In the lab, Mo (Im-3m) shows a C44 of 109.2 GPa (bcc, 298 K). Within PBE, molybdenum is found to have an elastic modulus C44 of 99.91 GPa.
Within r2SCAN, Ta3SnS6 (P6_3/mcm, hexagonal) is found to have a density of states within about 0.4 eV of the Fermi energy of 0.245 states/eV per atom.
Within PBE, KSrFe4As4 (C2/m, monoclinic) (under uniaxial strain of -0.5% in the [001] direction) is found to have a calculated band gap of 0.00 eV.
Experimentally, WO3 (P21/c) at ambient pressure has a smallest direct gap of 3.5 eV (direct optical gap, photoelectrochemical). monoclinic tungstia (P2_1/c, monoclinic) (under an applied pressure of 4 GPa) was studied in HSE06@PBE, where its calculated minimum direct energy gap equals 3.095 eV.
Within HSEsol, ordered Hf0.5Zr0.5GeO4 (C2/m, monoclinic) (using the HfZrTi2O8 cell parameters) is found to have a calculated minimum direct energy gap of 2.771 eV.
HfVN2 (P4/mmm, tetragonal) was studied in r2SCAN (remark: doubtful), where its DOS spin polarization near E_F equals 46.05 % and its maximum site-projected spin moment equals 1.888 Bohr magnetons.
Within PBE+U, Ba2NiNbO6 (Fm-3m, cubic) is found to have a total magnetic moment per atom of 0.10 μB/atom.
Experiment gives MnCoSi (Pnma) an ordered moment of 3 μB (TiNiSi type, for Mn, approximate). Within PBE, orthorhombic MnCoSi is found to have a density of states within about 0.4 eV of the Fermi energy of 0.650 states/eV per atom, a DOS spin polarization near E_F of -24.78 % and a maximum site-projected spin moment of 2.932 Bohr magnetons.
Experiment gives Pd (Fm-3m) a density of 12 g/cm³ (cubic, 293 K). Within PBE, palladium (remark: doubtful) is found to have a density ρ of 11.53 g/cm3.
Within GLLB-SC, ordered Sr0.5Ca0.5O (P-6m2, hexagonal) (under uniaxial strain of +2% in the [1-100] direction) is found to have a m_h* (harmonic average over directions) of 1.079 m_e.
In2GeSiO7 (Cm, monoclinic) (biaxial ε_∥ = +1.5%, (100) plane) was studied in r2SCAN, where its ΔE vs. the undeformed cell equals 3.674 meV per atom and its avg. in-plane stress (+ = tension) equals 3.116 GPa.
Within PET-OMat-S (machine-learned potential), GeGa2S4 (I-4m2, tetragonal) is found to have an atomic volume of 19.7 Å³ per atom.
Within r²SCAN+rVV10, PtReS4 (P2/m, monoclinic) is found to have a density of states within about 0.2 eV of the Fermi energy of 0.514 states/eV per atom.
Within PBE, ordered Zr0.5Hf0.5O2 (P-4m2, tetragonal) (biaxial ε_∥ = -1%, (001) plane) is found to have a unit cell dimension a of 3.569 angstrom, a lattice parameter c of 5.278 angstrom, a density ρ of 8.240 g/cm3, an average nearest-neighbor distance ⟨d_NN⟩ of 2.062 angstrom, a d_min(Hf–first shell) of 2.056 angstrom and a longest Hf bond length in the first coordination shell of 2.056 angstrom.
LiScAuSn (F-43m, cubic) was studied in PBEsol, where its density of states within about 0.2 eV of the Fermi energy equals 0.535 states/eV per atom and its mean Fermi velocity ⟨v_F⟩ equals 4.149 10⁵ m/s.
Within PBE, molybdenum diphosphide (C2/m, monoclinic) (biaxial ε_∥ = -1.5%, (001) plane) is found to have an atomic volume of 14.4 Å³ per atom.
Within LDA, Al2NP (P3m1) (+1% biaxial strain in the (0001) plane) is found to have an atomic volume of 14.8 Å³ per atom.
PbCaFeTaO6 (F-43m, cubic) (under an applied pressure of 9 GPa) was studied in PET-OMat-S (machine-learned potential), where its atomic volume equals 11.6 Å³ per atom.
As measured, Ta3Au (Pm-3n) has a volume of 17.78 Å³/atom (diffraction). Within SevenNet-0 (machine-learned potential), A15 Ta3Au is found to have an atomic volume of 18.1 Å³ per atom.
W2Mn3Si (P6_3/mmc, hexagonal) (under uniaxial strain of -3.6% in the [0001] direction) was studied in PBEsol, where its density of states within about 0.4 eV of the Fermi energy equals 1.078 states/eV per atom, its DOS spin polarization near E_F equals 22.57 %, its maximum site-projected spin moment equals 1.165 Bohr magnetons, its ΔE vs. the undeformed cell equals 22.62 meV per atom and its uniaxial stress (tension positive) equals -16.40 GPa.
As measured, Ni2MnSn (Fm-3m) has a volume of 13.91 Å³/atom (diffraction). Within CHGNet 0.3.0 (machine-learned potential), Heusler Ni2MnSn (Fm-3m) is found to have an atomic volume of 13.7 Å³ per atom.
Within PBE0@PBE, a sheet of Sb2SeTe2 (+0.75% uniaxial strain along a shortest lattice vector) is found to have a calculated band gap of 1.66 eV.
In experiments on unstrained CdSe (P63mc), the volume is 28.05 Å³/atom (diffraction). wurtzite CdSe (P63mc) (-1.6% biaxial strain in the (11-20) plane) was studied in PBE+D3(BJ), where its atomic volume equals 28.5 Å³ per atom.
Within PBEsol, Sr2PbRuO6 (P4/mmm, tetragonal) is found to have an atomic volume of 13.8 Å³ per atom.